{"compound": "tetragonal Ta3Mo4", "space_group": "I4mm", "method": "rSCAN", "theoretical Eg [eV]": 0.00}
{"compound": "monoclinic AgCdAlTe3", "space_group": "Cm", "system": "ε_biax = +0.8% in the (001) plane", "method": "DFT (PBEsol)", "average electron effective mass [m_0]": 0.08}
{"compound": "Te2O3F2", "space_group": "P-1", "system": "+3.6% uniaxial strain along [100], other dimensions held", "method": "r²SCAN+D3(BJ)", "onset energy of strong light absorption (abs. coeff. 10/μm) [eV]": 4.189, "reflectance R at λ = 589 nm [%]": 12.84, "refractive index n (λ = 589 nm)": 2.116, "optical extinction coefficient at a wavelength of 589 nm": 0.000, "refractive index n (λ = 193 nm)": 2.060, "optical extinction coefficient at a wavelength of 193 nm": 0.987}
{"compound": "hexagonal BaNbO3", "space_group": "P6_3/mmc", "method": "DFT (PBEsol)", "atomic volume [Å³/atom]": 13.9, "observed": "BaNbO3 (Pm-3m): volume 13.18 Å³/atom (diffraction)"}
{"compound": "orthorhombic Zr2PdSi2", "space_group": "Immm", "method": "MS1", "near-Fermi-level density of states (DOS, window half-width ≈ 0.2 eV) [states/eV per atom]": 0.571}
{"compound": "rhombohedral Ag7Zr6F31", "space_group": "R-3", "system": "-0.5% uniaxial deformation along [11-20]", "method": "r2SCAN meta-GGA", "average electron effective mass [m_0]": 0.76}
{"compound": "tetragonal CaCuZn2Se4", "space_group": "I-42m", "system": "+2.4% uniaxial deformation along [110]", "method": "r2SCAN meta-GGA", "atomic volume [Å³/atom]": 25.0}
{"compound": "monoclinic XeC2O4F2", "space_group": "C2/m", "system": "under 1.5 GPa pressure", "method": "HSE06+D3(BJ)", "remark": "without LO-TO splitting", "highest optical phonon frequency at Γ [cm⁻¹]": 2421}
{"compound": "triclinic C8H9NSe", "space_group": "P-1", "system": "under 1 GPa pressure", "method": "rVV10", "frequency of the lowest Γ-point optical mode (negative values denote imaginary frequencies) [cm⁻¹]": 52.73}
{"compound": "Ti2InGe", "space_group": "P4/mmm", "method": "vdW-DF2", "remark": "without LO-TO splitting", "highest optical phonon frequency at Γ [cm⁻¹]": 241}
{"compound": "CuInSbSe4", "space_group": "Imma", "system": "on the lattice of CuInSbS4", "method": "r2SCAN meta-GGA", "near-Fermi-level density of states (DOS, window half-width ≈ 0.4 eV) [states/eV per atom]": 0.236}
{"compound": "rhombohedral Pt2Ge3Se5", "space_group": "R-3m", "system": "under 3 GPa pressure", "method": "HSE06 hybrid DFT", "theoretical Eg [eV]": 0.00}
{"compound": "tetragonal LiIn3P2Te2", "space_group": "P-4m2", "method": "DFT (PBEsol)", "theoretical Eg [eV]": 0.71}
{"compound": "tetragonal TiRh5Ni2", "space_group": "I4/mmm", "method": "PET-OMat-S (machine-learned potential)", "atomic volume [Å³/atom]": 13.4}
{"compound": "orthorhombic BaNi2Zn3", "space_group": "Cmcm", "system": "+2.25% shear, axes [001] and [010]", "method": "DFT (PBEsol)", "near-Fermi-level density of states (DOS, window half-width ≈ 0.4 eV) [states/eV per atom]": 0.577, "E(ε) − E(0) [meV atom⁻¹]": 1.271, "shearing stress [GPa]": 1.059}
{"compound": "monoclinic AuO", "space_group": "P2_1/c", "method": "PET-OMat-S (machine-learned potential)", "atomic volume [Å³/atom]": 15.4}